First-principles data

Crystal; Space group; System; Method; Result; experimental value
tetragonal Fe2B; I4/mcm, no. 140; -; LDA; net moment 0.73 μB per atom; saturation moment per atom 1.27 μB (0 K, absolute saturation)
V12Cu3Ni; I4/mmm; -; HSE12s; calculated band gap 0.00 eV; -
titanium tungsten aluminum carbide (TiWAlC); P-6m2, no. 187; +0.5% [1-100] uniaxial strain; r²SCAN; "density of states within about 0.2 eV of the Fermi level 0.546 states/eV per atom; energy relative to the unstrained cell 0.287 meV/atom; uniaxial stress, positive in tension 1.424 GPa"; -
HfSi2O6; C222, no. 21; -; r²SCAN; "density 3.631 g/cm³; mean distance to the nearest neighbour 1.649 Å; lattice constant a 5.163 Å; lattice constant b 9.816 Å; lattice constant c 5.968 Å; mean distance from the Hf site to its 4 nearest neighbours 1.929 Å"; -
perfluoronaphthalene (C10F8); -; at 1.5 gigapascals; r2SCAN+D3(BJ); "lattice constant a 8.503 Å; lattice constant b 6.042 Å; lattice constant c 8.312 Å; density 2.296 g/cm³; mean distance to the nearest neighbour 1.338 Å; shortest distance from C to its first shell of neighbours 1.323 Å"; -
titanium gallium carbide (Ti2GaC); R3m, no. 160; -1% [1-100] uniaxial strain; HSE; "density of states within about 0.2 eV of the Fermi level 0.220 states/eV per atom; mean Fermi velocity 6.029 10⁵ m/s; energy relative to the unstrained cell 1.321 meV/atom; uniaxial stress, positive in tension -3.188 GPa"; -
platinum telluride (PtTe2); P-3m1, no. 164; (0001) plane strained biaxially by -1%; HSE; calculated band gap 0.00 eV; PtTe2 (layered 1T, P-3m1): band gap 0.5 eV (monolayer, scanning tunneling spectroscopy)
Al2Cu intermetallic; I41/amd, no. 141; -; PET-OMAD-S (machine-learned potential); energy relative to the I4/mcm structure 69.13 meV/atom; -